r2SCAN gives trigonal Co2SbO6 (P-31m) a net spin moment of 0.1 μ_B/atom. WC gives V4Mo3Co (P4/mmm) a net spin moment of 0.1 μ_B/atom. PBEsol predicts that ZrCo3 (Pm-3m) (on the lattice of ZrIr3) has a net spin moment of 0.7 μ_B/atom. HSE06 predicts that tetragonal MnCo2Ga3 (P4/mmm) has a net spin moment of 1.0 μ_B/atom. r2SCAN-L gives tetragonal FePt2Ni (P4/mmm) (applied [110]–[001] shear of +6.75%) a net spin moment of 1.2 μ_B/atom. r2SCAN+SOC predicts that tetragonal Ni3Fe (I4/mmm) has a net spin moment of 1.2 μ_B/atom. When Ni3Fe (Cu3Au type, Pm-3m) is measured, the saturation moment per atom is 1.2 μB (ordered, approximate). OFR2 gives tetragonal Ba2Fe2OSe2F2 (I4/mmm) a net spin moment of 0.9 μ_B/atom. EV93 gives RbMnVF6 (P312) (on the lattice of KMnVF6) a net spin moment of 0.8 μ_B/atom. M06-SX predicts that rhombohedral HgMn2GeO6 (R3) has a net spin moment of 0.2 μ_B/atom. LDA+U predicts that triclinic K2H4CoS2O10 (P-1) has a net spin moment of 0.2 μ_B/atom. r2SCAN gives orthorhombic Hf6CrOsRu4 (Immm) a net spin moment of 0.1 μ_B/atom. PBEsol gives U2Pt2In (P4/mbm) (remark: not the ground state) a net spin moment of 0.7 μ_B/atom. r2SCAN+rVV10 gives NiIn2SnO6 (R3) a net spin moment of 0.2 μ_B/atom. optPBE-vdW gives Hf6MnAsP (P-6) (spins alternating (0001) planes) (remark: doubtful) a net spin moment of 0.0 μ_B/atom. HSE06 gives orthorhombic CaNi2O3 (Pmmn) (constrained to the CaCu2O3 lattice) a net spin moment of 0.0 μ_B/atom. MS-PBEl gives rhombohedral ScFeCr2O6 (R3) (remark: not the ground state) a net spin moment of 1.1 μ_B/atom. PBEsol predicts that RhCo2 (Fd-3m) has a net spin moment of 1.5 μ_B/atom. mBEEF gives tetragonal TiTa4Fe5 (P4/mmm) ((001) biaxial strain, ε = +2.4%) (remark: doubtful) a net spin moment of 0.4 μ_B/atom. HSE06 gives orthorhombic PuRuB4 (Cmmm) (under uniaxial strain of +1% in the [010] direction) (remark: not the ground state) a net spin moment of 0.8 μ_B/atom. HSE06 predicts that In2VF6 (C2/m) has a net spin moment of 0.1 μ_B/atom. LDA predicts that monoclinic C4H16Cl4FeN2 (P21/c) (at 2 gigapascals) has a net spin moment of 0.1 μ_B/atom. PBEsol gives monoclinic Sc2V2O7 (C2/m) (FM ordering) a net spin moment of 0.2 μ_B/atom. MS-B86bl gives rhombohedral MgLa2VO6 (R-3) a net spin moment of 0.1 μ_B/atom. HSE06 predicts that TiCo2Sn (P4/mmm) (remark: doubtful) has a net spin moment of 0.5 μ_B/atom. As measured, TiCo2Sn (Fm-3m) has a net moment of 0.492 μB/atom (at 5 K, by SQUID magnetometry, on a polycrystal). r2SCAN predicts that tetragonal Gd2AgZn (P4/mmm) ((001) plane strained biaxially by +2%, remaining dimensions unchanged) has a net spin moment of 3.8 μ_B/atom. HSE06 gives hexagonal TiV3C2N2 (P-6m2) a net spin moment of 0.5 μ_B/atom. LDA gives β-oxygen (O) (at 1 gigapascals) a net spin moment of 1.0 μ_B/atom. MS-B86bl predicts that tetragonal Co5Ru4 (I4/mmm) (constrained to the Co5Pt4 lattice) has a net spin moment of 1.2 μ_B/atom. M06-SX predicts that hexagonal RbTiBr3 (P63/mmc) has a net spin moment of 0.2 μ_B/atom. PBEsol gives tetragonal Fe3Ni2 (P4/mmm) (under uniaxial strain of +0.8% in the [100] direction) a net spin moment of 1.7 μ_B/atom. Experimentally, unstrained Fe0.6Ni0.4 (alloy, Fm-3m) has a saturation moment per atom of 1.78 μB (magnetisation). PBEsol gives tetragonal Fe5Ga (P4/mmm) (constrained to the Fe5Si lattice) (remark: doubtful: it relaxed to a cell whose proportions differ from the given one's by over 8%) a net spin moment of 1.5 μ_B/atom. MGGAC gives Sc3TiO (Pm-3m) (on the lattice of Sc3SnO) a net spin moment of 0.7 μ_B/atom.